1. Cr$_2$Hg$_4$As$_3$I$_3$ (Pm), NSP calculation: PBEsol volume 26.7 Å³ per atom
2. C$_2$Si$_3$ (Cm), under uniaxial strain of -3.6% in the [100] direction: PBEsol volume 11.7 Å³ per atom
3. Cu$_2$CsBr$_3$ (Cmcm): PBEsol volume 28.1 Å³ per atom [expt.: volume = 29.52 Å³/atom (diffraction)]
4. Sn$_2$ZrBa$_3$O$_9$ (P4/mmm), -1.2% (001) biaxial strain: SevenNet-0 (machine-learned potential) volume 14.7 Å³ per atom
5. half-Heusler PtScSb: PET-OMAD-S (machine-learned potential) volume 21.0 Å³ per atom
6. D019 GaTi$_3$ (P6$_3$/mmc): PBEsol volume 15.7 Å³ per atom [expt.: volume = 16.54 Å³/atom (diffraction)]
7. Ga3Al (P4/mmm): PBE volume 18.1 Å³ per atom
8. Cs2MoLiF6 (Fm-3m): MACE-MPA-0 (machine-learned potential) volume 17.8 Å³ per atom
9. SnZrGe$_2$O$_8$ (P2/m): SevenNet-0 (machine-learned potential) volume 11.3 Å³ per atom
10. CuPt-ordered GaInSb$_2$: LDA volume 30.4 Å³ per atom
11. SnGe4Te5 (Cm), -1.2% biaxial strain in the (001) plane: r2SCAN volume 28.8 Å³ per atom
12. PbK$_2$ClF$_6$ (Fm$\bar{3}$m), pressure: 2 GPa: PET-OMAD-S (machine-learned potential) volume 19.4 Å³ per atom
13. Cd3S2Se (P3m1), -1% biaxial strain in the (10-10) plane: PET-OMAD-S (machine-learned potential) volume 25.6 Å³ per atom
14. SnWS$_4$ (P$\bar{6}$m2): rVV10 volume 20.8 Å³ per atom
15. germanium(IV) oxide (I$\bar{4}$m2): PBE volume 17.8 Å³ per atom [expt.: GeO2 (P42/mnm): volume = 9.21 Å³/atom (diffraction)]
16. TaVCSi (R3m), under uniaxial strain of +1% in the [0001] direction: LDA volume 12.5 Å³ per atom